{"formula": "GaAl2As3", "sg": "P3m1, No. 156", "case": "-1.6% [1-100] uniaxial strain", "xc": "LDA", "mh* (harmonic average over directions) [m0]": 0.172, "strain energy [meV atom⁻¹]": 2.025, "uniaxial stress (tension positive) [GPa]": -1.796}
{"formula": "TiSnO4", "sg": "Pnc2, No. 30", "xc": "rSCAN", "remark": "doubtful", "mh* (harmonic average over directions) [m0]": 2.266}
{"formula": "LiPbN", "sg": "P4_2/mmc, No. 131", "xc": "RPBE", "remark": "doubtful: it includes the strain energy of another functional's geometry", "ΔEf [eV per atom]": 0.33}
{"formula": "Fe2Co5Cu3", "sg": "P3m1", "xc": "EAM (force field)", "remark": "without LO-TO splitting", "highest Γ-point phonon frequency [cm-1]": 304}
{"formula": "wurtzite indium nitride", "sg": "P6_3mc, No. 186", "measured": "volume = 15.39 Å³/atom (diffraction)", "xc": "PBE", "cell volume per atom [A^3/atom]": 16.1}
{"formula": "Al4P2AsSb", "sg": "Pmm2, No. 25", "case": "-1% equibiaxial strain in (010)", "xc": "PET-OMat-S (machine-learned potential)", "strain energy [meV atom⁻¹]": 2.040, "mean biaxial stress (tension positive) [GPa]": -1.419}
{"formula": "Lu4O3S3", "sg": "Cm, No. 8", "xc": "revPBE+D3(BJ)", "remark": "doubtful", "mh* (harmonic average over directions) [m0]": 0.859}
{"formula": "Co3Ag", "sg": "Pmmm", "case": "on the lattice of Co3Pd", "xc": "PBEsol", "net magnetic moment μ [μ_B/atom]": 1.23}
{"formula": "InGa2AlSb4", "sg": "Pmm2, No. 25", "case": "-0.75% equibiaxial strain in (100)", "xc": "PW91", "calculated electronic band gap [eV]": 0.23}
{"formula": "Pb3SnF10", "sg": "Pmmm, No. 47", "xc": "LDA", "mh* (harmonic average over directions) [m0]": 1.574}
{"formula": "HfRuNbN3", "sg": "Imm2, No. 44", "case": "16 GPa", "xc": "PBEsol", "cell volume per atom [A^3/atom]": 10.7}
{"formula": "GaAl5P3As3", "sg": "Cm, No. 8", "case": "same cell size and shape as InAl5P3As3", "xc": "PBE0@PBE", "calculated electronic band gap [eV]": 2.83}
{"formula": "TaNbN2", "sg": "P-6m2, No. 187", "case": "under biaxial strain of +3% in the (11-20) plane, other dimensions fixed", "xc": "PBE", "remark": "without LO-TO splitting", "highest Γ-point phonon frequency [cm-1]": 570}
{"formula": "Ru5Co", "sg": "P-6m2", "xc": "LDA", "electronic DOS in a window of about ±0.2 eV centered on the Fermi energy [states/eV per atom]": 0.926, "spin polarization ratio near the Fermi energy [%]": 1.61, "maximum spin magnetic moment on a single atom [μ_B]": 0.870}
{"formula": "Cs6NiCdO2", "sg": "P-6m2, No. 187", "case": "under biaxial strain of -1.5% in the (10-10) plane, other dimensions fixed", "xc": "MACE-MPA-0 (machine-learned potential)", "strain energy [meV atom⁻¹]": 0.806, "mean biaxial stress (tension positive) [GPa]": -0.176}
{"formula": "HgCdSnSe2S2", "sg": "C2, No. 5", "xc": "PBE", "effective mass of electrons [m0]": 0.14}